Computed values

When RuCoPtSi6 (Imm2) is calculated with PET-OMat-S (machine-learned potential) (remark: doubtful: it relaxed to a cell whose proportions differ from the given one's by over 8%), the shear modulus (Hill average) is 55.43 GPa, the Young's modulus (Hill average) is 147.9 GPa, the Poisson's ratio (Hill average) is 0.334, the longitudinal speed of sound in a polycrystal is 5.789 km/s, the transverse speed of sound in a polycrystal is 2.888 km/s and the elastic Debye temperature is 395.3 K.

We ran PET-MAD-S 1.6 (machine-learned potential) on Ru4Sn3Si (R3) and found that its shear modulus (Hill average) is 65.18 GPa, its Young's modulus (Hill average) is 170.4 GPa, its elastic constant C11 is 242.1 GPa, its elastic constant C12 is 109.9 GPa, its elastic constant C13 is 89.50 GPa and its elastic constant C33 is 262.8 GPa.

When rhombohedral HfO<sub>2</sub>Sr (R3m) is calculated with MACE-MPA-0 (machine-learned potential), the shear modulus (Hill average) is 22.94 GPa, the Young's modulus (Hill average) is 62.15 GPa, the elastic constant C11 is 116.4 GPa, the elastic constant C12 is 87.14 GPa, the elastic constant C13 is 23.85 GPa and the elastic constant C33 is 141.9 GPa.

When cubic Cu<sub>2</sub>Ni (Fm-3m) is calculated with DFT-r2SCAN, the shear modulus (Hill average) is 3.50 GPa, the Young's modulus (Hill average) is 10.42 GPa, the elastic constant C11 is 141.2 GPa, the elastic constant C12 is 132.3 GPa, the elastic constant C44 is 2.97 GPa and the Poisson's ratio (Hill average) is 0.487.

When ZrLi (Pm-3m) is calculated with MACE-MPA-0 (machine-learned potential), the shear modulus (Hill average) is 28.23 GPa, the Young's modulus (Hill average) is 71.10 GPa, the elastic constant C11 is 68.15 GPa, the elastic constant C12 is 39.82 GPa, the elastic constant C44 is 44.66 GPa and the Poisson's ratio (Hill average) is 0.260.

We ran SevenNet-l3i5 (machine-learned potential) on orthorhombic Si<sub>8</sub>V<sub>3</sub>Zr (C222) and found that its shear modulus (Hill average) is 68.26 GPa and its Young's modulus (Hill average) is 179.4 GPa.

When orthorhombic B<sub>4</sub>W (Immm) is calculated with PET-OMat-S (machine-learned potential), the shear modulus (Hill average) is 197.5 GPa and the Young's modulus (Hill average) is 475.3 GPa.

We ran SevenNet-l3i5 (machine-learned potential) on La2YLuO6 (P3m1) and found that its shear modulus (Hill average) is 23.99 GPa, its Young's modulus (Hill average) is 67.67 GPa, its elastic constant C11 is 198.3 GPa, its elastic constant C12 is 136.8 GPa, its elastic constant C13 is 89.41 GPa and its elastic constant C33 is 145.3 GPa.

When PdCoSe2 (R-3m) is calculated with PET-OMat-S (machine-learned potential), the shear modulus (Hill average) is 26.46 GPa, the Young's modulus (Hill average) is 71.91 GPa, the elastic constant C11 is 89.33 GPa, the elastic constant C12 is 54.97 GPa, the elastic constant C13 is 79.86 GPa and the elastic constant C33 is 274.8 GPa.

We ran EAM (force field) on tetragonal AuFePt<sub>2</sub> (P4/mmm) (remark: not the ground state) and found that its shear modulus (Hill average) is 65.16 GPa, its Young's modulus (Hill average) is 179.6 GPa, its elastic constant C11 is 299.1 GPa, its elastic constant C12 is 208.7 GPa, its elastic constant C13 is 220.4 GPa and its elastic constant C33 is 310.0 GPa.

We ran PET-OMat-S (machine-learned potential) on CoCu3 (Pmm2) and found that its shear modulus (Hill average) is 57.48 GPa, its Young's modulus (Hill average) is 153.4 GPa, its Poisson's ratio (Hill average) is 0.335, its longitudinal speed of sound in a polycrystal is 5.083 km/s, its transverse speed of sound in a polycrystal is 2.534 km/s and its elastic Debye temperature is 374.2 K.

When wurtzite CdS (P63mc) is calculated with DFT-PBE, the shear modulus (Hill average) is 17.08 GPa, the Young's modulus (Hill average) is 46.30 GPa, the elastic constant C11 is 77.45 GPa, the elastic constant C12 is 44.43 GPa and the elastic constant C13 is 37.76 GPa. As measured, it has a shear modulus of 15 GPa (hexagonal, 293 K, polycrystal average from single-crystal data), a Young's modulus of 42 GPa (hexagonal, 293 K, polycrystal average from single-crystal data), a C11 of 90.7 GPa, a C12 of 52.08 GPa (hexagonal, single crystal, 298 K) and a C13 of 46.3 GPa (wurtzite).

We ran MACE-MPA-0 (machine-learned potential) on orthorhombic Ge<sub>5</sub>SiSn<sub>4</sub> (Imm2) and found that its shear modulus (Hill average) is 19.99 GPa, its Young's modulus (Hill average) is 53.30 GPa, its Poisson's ratio (Hill average) is 0.333, its Vickers hardness (empirical estimate) is 3.019 GPa, its longitudinal speed of sound in a polycrystal is 3.902 km/s and its transverse speed of sound in a polycrystal is 1.953 km/s.

When tetragonal Ca<sub>2</sub>In<sub>2</sub>O<sub>5</sub> (I4/mmm) is calculated with SevenNet-l3i5 (machine-learned potential), the shear modulus (Hill average) is 37.20 GPa, the Young's modulus (Hill average) is 96.44 GPa, the energy relative to the Ima2 structure is 436.5 meV/atom and the Poisson's ratio (Hill average) is 0.296.

When orthorhombic MgMnSeTe (Pmm2) is calculated with PET-OMat-S (machine-learned potential) (remark: not the ground state), the shear modulus (Hill average) is 12.41 GPa, the Young's modulus (Hill average) is 33.82 GPa, the Poisson's ratio (Hill average) is 0.362, the longitudinal speed of sound in a polycrystal is 3.783 km/s, the transverse speed of sound in a polycrystal is 1.757 km/s and the elastic Debye temperature is 190.7 K.

When rock-salt AlAs (Fm-3m) is calculated with MACE-MPA-0 (machine-learned potential), the shear modulus (Hill average) is 38.17 GPa, the Young's modulus (Hill average) is 99.12 GPa, the elastic constant C11 is 152.7 GPa, the elastic constant C12 is 46.66 GPa, the elastic constant C44 is 30.56 GPa and the Poisson's ratio (Hill average) is 0.298. In the lab, AlAs (F-43m) shows a shear modulus of 44 GPa, a Young's modulus of 116 GPa and a Poisson's ratio of 0.27.